Calculations on WSnS2Se2 in P-6m2 with DFT-LDA yield a cell volume per atom of 20 A^3/atom. With PET-OMAD-S (machine-learned potential), we obtain for magnesium silicon nitride in P3m1 a cell volume per atom of 11 A^3/atom. With DFT (PBE), we obtain for CeNi2GaP in Fmm2 a cell volume per atom of 16 A^3/atom. Calculations on Cd5S2SeTe2 in R3m with PET-MAD-S 1.6 (machine-learned potential) yield a cell volume per atom of 30 A^3/atom. With PET-OMat-S+D3(BJ) (machine-learned potential), we obtain for GaCuI4 in C2/m a cell volume per atom of 30 A^3/atom. When GaCuI4 (I-4) is measured, the volume is 35.91 Å³/atom (diffraction). With PBE+D3(BJ), we obtain for Pt2STe3 in P3m1 a cell volume per atom of 22 A^3/atom. Calculations on Sr2ZnN2 in I4/mmm with DFT (PBEsol) yield a cell volume per atom of 19 A^3/atom. As measured, it has a volume of 19.24 Å³/atom (diffraction). Calculations on In2Ga3AlSb5As in Cm with PET-OMat-S (machine-learned potential) yield a cell volume per atom of 31 A^3/atom. Calculations on SnZrGe2O8 in C222 with rigid-ion Morse (force field) yield a cell volume per atom of 12 A^3/atom. With SevenNet-l3i5 (machine-learned potential), we obtain for GaIn2PAs2 in Cm a cell volume per atom of 27 A^3/atom. With DFT (PBEsol), we obtain for LiH2OCl in Cmcm a cell volume per atom of 11 A^3/atom. In the lab, it shows a volume of 11.10 Å³/atom (diffraction). With DFT (PBEsol), we obtain for magnesium orthosilicate in Pbam a cell volume per atom of 9 A^3/atom. In the lab, Mg2SiO4 (Pnma) shows a volume of 10.37 Å³/atom (diffraction). Calculations on Hf4SeS7 in P3m1 with PBE+D3(BJ) yield a cell volume per atom of 22 A^3/atom. With DFT (PBEsol), we obtain for zinc telluride in F-43m a cell volume per atom of 28 A^3/atom. In experiments on it, the volume is 28.22 Å³/atom (diffraction). With DFT (PBE), we obtain for Sn2BiSb3Te8 in Pm a cell volume per atom of 33 A^3/atom. Calculations on α-cristobalite SiO2 in P43212 with non-SCC DFTB (tight binding) yield a cell volume per atom of 14 A^3/atom. Experiment gives it a volume of 14.11 Å³/atom (10 K, diffraction).